BaSc2Sb2O (space group P4/mmm) / r2SCAN meta-GGA / room-temperature resistivity 57.0 uOhm cm
L12 TiPt3 (space group Pm-3m) / r2SCAN meta-GGA / room-temperature resistivity 14.0 uOhm cm
Li2PtIn (space group F-43m) / r2SCAN meta-GGA / room-temperature resistivity 9.0 uOhm cm
Ti2AlN (space group R3m) / r2SCAN meta-GGA / room-temperature resistivity 18.0 uOhm cm [lab value: Ti2AlN (211 MAX phase, P63/mmc): resistivity 34.3 μΩ cm (300 K, sample b, residual resistivity ratio 2.8)]
La2CuSb4 (space group P-4m2) / r2SCAN meta-GGA / room-temperature resistivity 27.0 uOhm cm
HfTi7N8 (space group Fm-3m) / PBEsol + spin-orbit coupling / room-temperature resistivity 18.0 uOhm cm
Ti4CO (space group I4_1md) / r2SCAN meta-GGA / room-temperature resistivity 37.0 uOhm cm
TaW7 (space group Im-3m) / r2SCAN meta-GGA / room-temperature resistivity 4.4 uOhm cm
TiFe4Ga (space group F-43m) / DFT (PBEsol) / room-temperature resistivity 21.0 uOhm cm
TiP-type HfAs / r2SCAN meta-GGA / room-temperature resistivity 37.0 uOhm cm
V2WMo2 (space group R-3m) / PBEsol + spin-orbit coupling / room-temperature resistivity 7.0 uOhm cm
NbAs (niobium monoarsenide) (space group P-6m2) / r2SCAN meta-GGA / room-temperature resistivity 26.0 uOhm cm [lab value: NbAs (I41md): resistivity 35 μΩ cm (single crystal, 300 K, electrical transport)]
Ru2B3 (space group P6_3/mmc) / r2SCAN meta-GGA / room-temperature resistivity 5.1 uOhm cm
HfRh4Zn2Al (space group P4/mmm) / PBEsol + spin-orbit coupling / room-temperature resistivity 8.4 uOhm cm
ζ-Fe2N-type tungsten hemicarbide / r2SCAN meta-GGA / room-temperature resistivity 33.0 uOhm cm [lab value: resistivity 76 μΩ cm (orthorhombic)]
Er2CdGe2 (space group P4/mbm) / r2SCAN meta-GGA / room-temperature resistivity 37.0 uOhm cm